Simulation summary

ordered InP0.25As0.75 in R3m, No. 160 by GFN1-xTB (tight binding) -> volume per atom 27.7 Å3/atom
WMo3N4 in P-3m1, -0.75% uniaxial strain along [0001] by GGA-PBEsol -> volume per atom 9.8 Å3/atom
VGa2 in P6422, No. 181 by GGA-PBE -> volume per atom 15.4 Å3/atom
TaWCr2P4 in Amm2, at 3 GPa by r²SCAN -> volume per atom 13.5 Å3/atom
cubic Laves phase ZrZn2, under 5 GPa by MACE-MPA-0 (machine-learned potential) -> volume per atom 16.0 Å3/atom; vs measured: ZrZn2 (Fd-3m) at ambient pressure: volume 16.86 Å³/atom (diffraction)
Cu2ZnSiO4 in P-3m1, No. 164 by GGA-PBE -> volume per atom 11.2 Å3/atom
CdGeN2 (cadmium germanium nitride) in R3m, No. 160, (0001) biaxial strain, ε = -1% by PET-OMAD-S (machine-learned potential) -> volume per atom 13.2 Å3/atom
ordered Hf0.25Zr0.75O2 in Pmm2, No. 25, (100) biaxial strain, ε = +0.8% by GGA-PBE -> volume per atom 11.6 Å3/atom
MoSTe in R3m by PET-MAD-S 1.6+D3(BJ) (machine-learned potential) -> volume per atom 20.7 Å3/atom
BeCo in Pm-3m by r²SCAN -> volume per atom 8.5 Å3/atom; vs measured: volume 8.85 Å³/atom (diffraction)
NdOBr (neodymium oxybromide) in Cmme, No. 67, -0.75% uniaxial strain parallel to [100] by GGA-PBEsol -> volume per atom 19.8 Å3/atom; vs measured: unstrained NdOBr (P4/nmm): volume 20.49 Å³/atom (diffraction)
CsV3NbO9 in Pmn21 by PBE+U -> volume per atom 13.6 Å3/atom